At the LAK level, Hf3Ag (P4/mmm) shows an E_f of 0.1 eV per atom.
At the DFT-PBEsol level, SrPb3S4 (R-3m) (remark: doubtful) shows a static εr of 60.
According to MACE-MPA-0 (machine-learned potential), MnSn4 (Im-3m) has a G_VRH of 27.96 GPa, a Hill-averaged Young's modulus of 69.22 GPa, an elastic stiffness constant C11 of 88.28 GPa, an elastic stiffness constant C12 of 21.86 GPa, an elastic stiffness constant C44 of 24.92 GPa and a polycrystalline Poisson's ratio ν (Hill average) of 0.238.
According to r2SCAN-L, MgHgS2 (Pmn2_1) has an average electron effective mass of 0.23 m_0.
According to DFT (LDA), V3CrSe8 (P-3m1) has a net magnetization of 0.1 μB/atom.
At the SCAN level, CaAgTeI (R-3m) shows a reciprocal of the direction-averaged inverse hole effective mass of 0.547 m_0.
At the optB88-vdW level, In3GaO6 (R3) shows a theoretical minimum direct band gap of 1.568 eV.
According to r2SCAN+rVV10, α-MoTe2 (under uniaxial strain of +1% in the [11-20] direction, other dimensions fixed) (remark: without LO-TO splitting) has a highest optical phonon frequency at Γ of 291 cm^-1. Experiment gives unstrained MoTe2 (P63/mmc) a highest zone-centre phonon of 290 cm⁻¹ (micro-Raman).
At the mBEEF level, CuPtSb (F-43m) shows an atomic volume of 18 Å3/atom.
According to HSE12s, Zr2CrAu (Fm-3m) (remark: doubtful: a missing or small moment may come from starting with too little spin, or none; without LO-TO splitting) has a highest optical phonon frequency at Γ of 196 cm^-1.
At the DFT (LDA) level, Ti2O3 (C2/m) shows a theoretical electronic band gap of 0.0 eV. In experiments on Ti2O3 (corundum, R-3c), the band gap is 0.2 eV (optical conductivity).
At the DFT (r2SCAN) level, LaZnPO (R-3m) shows a lowest optical phonon frequency at Γ (imaginary shown as negative) of 73.20 cm^-1, a lattice thermal conductivity at 300 K, averaged over x, y and z of 9.167 W m⁻¹ K⁻¹, a κL (⊥ c, 300 K) of 10.63 W m⁻¹ K⁻¹, a κL,c(300 K) of 6.247 W m⁻¹ K⁻¹ and a Tr(κL)/3 at 300 K with zero isotopic mass variance of 9.351 W m⁻¹ K⁻¹.